rhombohedral ordered ZnSe₀.₅Te₀.₅ (space group R3m), -1% uniaxial strain along [0001] | CHGNet 0.3.0 (machine-learned potential) | atomic volume 26.6 Å³ per atom
cubic Pd (space group Fm3̄m) | DFT-PBEsol | atomic volume 14.6 Å³ per atom [experiment: volume 14.75 Å³/atom (diffraction)]
tetragonal ordered SrZr₀.₅Ti₀.₅O₃ (space group I4/m), -1% uniaxial strain along [001] | DFT (r2SCAN) (remark: without LO-TO splitting) | highest optical phonon frequency at Γ 830 cm⁻¹
MoNiCu (space group P3m1) | PET-OMat-S (machine-learned potential) (remark: without LO-TO splitting) | highest optical phonon frequency at Γ 253 cm⁻¹